Relaxed structures from a DFT study of interstitial Cu in SrTiO3 (Pm-3m)

They can include metastable forms and reference structures, such as a clean host or a free molecule. Learned potentials proposed many of the starting structures, and made any amorphous part.

A periodic cell (CuO36Sr12Ti12, charge +1), relaxed in r2SCAN with forces of up to 0.26 eV/Å left:
61
Lattice="3.9067 7.8133 3.9067 3.9067 3.9067 -7.8133 -3.9067 7.8133 -3.9067" pbc="T T T"
Ti 1.965 13.671 -9.751
O 0.006 9.727 -9.69
O 1.949 11.71 -9.641
Sr 0.018 7.803 -7.804
O 2.067 9.725 -7.826
Sr 0.001 11.719 -7.835
O 1.86 13.73 -7.816
O 3.935 5.846 -6.007
O 3.915 13.759 -5.983
O 1.963 3.906 -5.851
Ti 1.958 5.853 -5.864
O 1.993 7.805 -5.871
Ti -1.959 9.775 -5.882
O 0.042 9.796 -5.944
Ti 1.974 9.786 -5.906
O 2.053 11.717 -5.917
O 5.779 11.715 -5.877
Ti 1.96 13.664 -5.866
O 3.932 9.705 -5.819
O 1.899 15.62 -5.809
O 0.021 5.866 -5.719
O 0.033 13.583 -5.744
Sr 0.021 3.931 -3.914
O 2.124 5.872 -3.908
Cu -1.936 7.792 -3.908
Sr 0.51 7.812 -3.884
Sr 3.983 7.833 -3.905
O 5.893 9.719 -3.904
O -1.811 9.814 -3.915
O 1.959 9.805 -3.915
Sr 0.023 11.686 -3.903
Sr 3.851 11.688 -3.919
Sr 7.334 11.717 -3.939
O 2.086 13.61 -3.909
O 5.73 13.653 -3.909
O 0.037 5.92 -2.077
O 2.008 15.624 -2.079
O 1.918 3.898 -1.971
O 3.925 9.82 -2.001
O -1.889 11.705 -1.96
O 1.937 11.725 -1.957
O 0.006 13.727 -2.032
Ti 1.955 13.662 -1.984
O -1.87 3.903 -1.938
Ti -1.935 5.836 -1.94
Ti 1.994 5.823 -1.934
O 2.075 7.811 -1.944
O 0.043 9.707 -1.879
Ti 5.856 9.733 -1.921
Ti 1.994 9.789 -1.924
O 0.01 1.883 -1.834
Sr 0.001 3.872 -0.004
O 1.885 5.839 -0.012
Sr 0.021 7.806 -0.026
Sr 3.907 7.811 0.014
O 2.067 9.781 0.007
O 5.79 9.796 0.007
Sr -0.004 11.742 -0.018
O 1.859 13.596 0.004
Ti 1.928 5.828 1.913
Ti 1.924 9.794 1.92
